We ran N12-SX on scheelite-type ScVO4 (space group I41/a) and found that its theoretical VBM–CBM gap is 4.00 eV. Experiment gives ScVO4 (I41/amd) an optical gap of 3.49 eV (77 K, lowest band of the luminescence excitation spectrum).

When InGa3Te2S2 (space group P3m1) (+3.38% shear strain between [1-100] and [11-20]) is calculated with rVV10 (remark: without LO-TO splitting), the top zone-centre optical mode is 275 cm⁻¹.

When Zr5V (space group C2/m, monoclinic) is calculated with r²SCAN, the density is 6.530 g/cc, the mean nearest-neighbour distance is 2.870 Å, the length of lattice vector a is 11.02 Å, the unit cell dimension b is 3.439 Å, the c lattice constant is 7.223 Å and the lattice angle β of the conventional cell is 109.6 degrees.

We ran optPBE-vdW on polar orthorhombic HfO2 (space group Pca21, orthorhombic) (-0.5% strain applied along the [100] axis) and found that its theoretical VBM–CBM gap is 4.36 eV. In experiments on HfO2 (phase not stated), the band gap is 6.0 eV (gate dielectric).

When HgZn4S4Te (space group R3m, rhombohedral) is calculated with PET-MAD-S 1.6 (machine-learned potential), the volume per atom is 22.5 Å3/atom.

We ran GGA-PBEsol on Zn3Ga2Se6 (space group R3) (+1% uniaxial strain along [0001]) and found that its strain energy per atom is 0.687 meV/atom and its stress along the uniaxial loading direction (positive for tension) is 0.941 GPa.

When LaYIrPd (space group F-43m, cubic) is calculated with GGA-PBEsol, the lowest optical phonon frequency at Γ (imaginary shown as negative) is 56.09 cm⁻¹, the e-ph coupling constant is 0.596 and the electronic mean free path ℓ at 300 K is 5.378 nm.

When Au2Cu3In (space group P-6m2, hexagonal) (fixed Au2Ag3In cell) is calculated with r²SCAN (remark: doubtful: a control may not isolate what it is meant to, or may not be quite as described), the density of states within about 0.2 eV of the Fermi energy is 0.302 states/eV per atom, the intraband plasma frequency ωp (isotropic average) is 7.200 eV, the Drude plasma frequency for light polarized in the basal plane is 7.713 eV, the bare c-axis plasma frequency ωp,c is 6.044 eV, the product of resistivity and electron mean free path, averaged over directions is 10.47 10⁻¹⁶ Ω m² and the ρ0λ within the basal plane is 9.046 10⁻¹⁶ Ω m².

We ran GGA-PBEsol on InGa3Sb2As2 (space group Pm, monoclinic) and found that its volume per atom is 26.9 Å3/atom.

When Rb2CaThO4 (space group P2/m, monoclinic) (under biaxial strain of +1.2% in the (010) plane) is calculated with r²SCAN, the strain energy per atom is 2.309 meV/atom and the average in-plane stress (σxx + σyy)/2 (tensile > 0) is 1.639 GPa.

We ran GGA-PBEsol on Ti3Mo3IrAl (space group R3) (remark: without LO-TO splitting) and found that its top zone-centre optical mode is 340 cm⁻¹.

We ran BEEF-vdW on HfZr2VN4 (space group Pmmm, orthorhombic) (remark: doubtful) and found that its volume per atom is 11.4 Å3/atom.

We ran optB88-vdW on Sn5HgSe6 (space group C2/m, monoclinic) and found that its density of states within about 0.4 eV of the Fermi energy is 0.300 states/eV per atom.

When ZnCdAl2I8 (space group P1) is calculated with DD-r2SCANH, the theoretical direct band gap is 4.199 eV.

We ran r²SCAN on LuTeCl (space group P4/nmm, tetragonal) and found that its CBM effective mass is 0.38 m0.

When Ga3GeCN3 (space group Pm, monoclinic) (4.5 GPa) is calculated with BEEF-vdW, the theoretical direct band gap is 2.067 eV.